DFT results

Experiment gives Ba3Ta2Se9 (P21/c) a band gap of 1.6 eV (monoclinic Ba3TM2Se9 type, powder, 298 K, UV-vis diffuse reflectance). Within r2SCAN, corrected for spin-orbit coupling, Ba3Ta2Se9 [P21/c] is found to have a calculated direct gap Eg^dir of 1.58 eV.

Experimentally, La3Se4 (I-43d) has a Debye temperature of 195 K (calorimetric). Within revTPSS, La3Se4 [I-43d] is found to have a longitudinal acoustic velocity (vL) of 4.12 km s⁻¹, a transverse speed of sound of 2.17 km s⁻¹ and a θD of 243 K.

As measured, K2O2 (Cmce) has a volume of 19.10 Å³/atom (diffraction). K₂O₂ [Cmce, No. 64] was studied in revPBE, where its average volume per atom equals 20.9 Å3/atom.

Measurements on CsBi3Se5 (Pnma) find a volume of 32.86 Å³/atom (293 K, diffraction). Within BLYP, CsBi₃Se₅ [Pnma, No. 62] is found to have an average volume per atom of 37.1 Å3/atom.